- PtNi3GeSi3 (Pm, #6): PET-OMat-S (machine-learned potential) bulk modulus B_0 155 GPa
- ZrMoS4 (Cm, #8): PBE+D3(BJ) DOS within ~0.2 eV of E_F 0.563 states/eV per atom
- Mo2S3Se (P-6m2, #187): PBE+D3(BJ) cell volume per atom 17.8 Å³/atom
- rock-salt InSb (Fm-3m), -0.5% uniaxial strain along [111]: PW91 (remark: doubtful: the k-mesh, or the interpolation on it, may be too coarse) DOS within ~0.2 eV of E_F 0.622 states/eV per atom, average Fermi velocity 9.967 10⁵ m/s
- In2Ga2NAs3 (R3m): PET-OMat-S (machine-learned potential) G_H 27.16 GPa, E_Hill 71.02 GPa, C11 103.5 GPa, C12 37.72 GPa, C13 36.00 GPa, C33 129.7 GPa
- KLaAu4O8 (I-4, #82), cell parameters taken from RbLaAu4O8: PBEsol calculated smallest valence-to-conduction band gap at the same k-point 1.631 eV
- GaTiTaO6 (P42nm), at 5 GPa: PBE cell volume per atom 10.8 Å³/atom
- Zr2Br5Cl3 (P1, #1), under biaxial strain of +2.4% in the (010) plane: LDA (remark: doubtful) electron effective mass 3.09 m0
- Zr2GeSiO8 (P-4m2, #115): PBE0@PBE calculated smallest valence-to-conduction band gap at the same k-point 7.141 eV
- TbPrCr7P4 (Pmn21): PBE cell volume per atom 14.9 Å³/atom
- WZrS4, ultrathin sheet: PBE heat of formation -1.00 eV per atom
- GeSi5N8 (Pm, #6): PBEsol (remark: doubtful: it includes the strain energy of another functional's geometry) heat of formation -1.03 eV per atom
- CuIr2P2I2 (F-43m, #216): PBE (remark: doubtful) DOS within ~0.4 eV of E_F 0.500 states/eV per atom
- NiAs-type CrTe, +2% uniaxial strain parallel to [11-20]: WC magnetic moment 1.97 μ_B/atom; vs experimental value: unstrained CrTe (P63/mmc): saturation moment per atom = 1.25 μB
- MgZn3O4 (Pmm2), +0.8% uniaxial strain along [100]: PBEsol (remark: doubtful) harmonic mean of the directional hole effective masses 0.602 m0
- CdZnIn4O8 (F-43m, #216): PBEsol (remark: doubtful) harmonic mean of the directional hole effective masses 2.721 m0
- Ba3ZrPb2O9 (P-3m1, #164): PBE (remark: doubtful: it includes the strain energy of another functional's geometry) heat of formation -2.21 eV per atom
- Sc2InBN4 (Cmmm, #65): LDA cell volume per atom 10.3 Å³/atom
- YSnSbS4, sheet: r2SCAN mean NN distance 2.747 Å, z_max − z_min of the atomic positions 9.658 Å, lattice parameter along the a axis 4.002 Å, average distance from the Y site to its 6 nearest neighbors 2.770 Å
- Hf2SnS3Se3, ultrathin sheet, in-plane ε_xx = ε_yy = -1.5%: PBEsol calculated smallest valence-to-conduction band gap at the same k-point 0.851 eV
- HfZrO4 (P-4m2, #115): r2SCAN minimum optical phonon frequency ω_min at the Γ point (imaginary modes negative) 83.84 1/cm
- YBiIn2O6 (P-3m1, #164): SevenNet-l3i5 (machine-learned potential) (remark: without LO-TO splitting) maximum zone-center phonon frequency (no LO-TO splitting) 587 1/cm
- Hf2Zr3VN6 (C2, #5), +3% uniaxial strain parallel to [010]: PBEsol DOS within ~0.4 eV of E_F 0.379 states/eV per atom, strain energy 9.917 meV per atom, uniaxial stress (+ tensile, − compressive) 9.517 GPa
- wolframite-type ScTaO4: SCAN calculated VBM–CBM gap 4.58 eV
- CSi3 (P-4m2, #115): PET-OMat-S (machine-learned potential) cell volume per atom 14.9 Å³/atom
- GeSiO4 (C2221): PW91 (remark: doubtful) harmonic mean of the directional hole effective masses 5.226 m0
- Zn10SSe8Te (Cm, #8), under biaxial strain of -2% in the (001) plane: PET-MAD-S 1.6 (machine-learned potential) strain energy 6.945 meV per atom, direction-averaged in-plane stress σ_ip (positive for tension) -2.463 GPa
- CoPt3GeSi3 (Pm), +1.5% uniaxial strain along [100]: PET-OMat-S (machine-learned potential) cell volume per atom 14.8 Å³/atom
- γ''-FeN, under 6 GPa pressure: LDA (remark: doubtful) cell volume per atom 8.7 Å³/atom; vs experimental value: FeN (F-43m) at ambient pressure: volume = 9.99 Å³/atom (diffraction)
- wurtzite InP (P63mc), -1% uniaxial strain along [0001]: PBE+D3(BJ) calculated smallest valence-to-conduction band gap at the same k-point 0.709 eV; vs experimental value: InP (P63mc): band gap = 1.42 eV (nanostructure, 300 K, photoluminescence)
- LiZnPS4 (I-4): mBJ harmonic mean of the directional hole effective masses 1.188 m0
- ZnSiN2 (P-6m2, #187), under 3 GPa pressure: PBE+D4 cell volume per atom 11.2 Å³/atom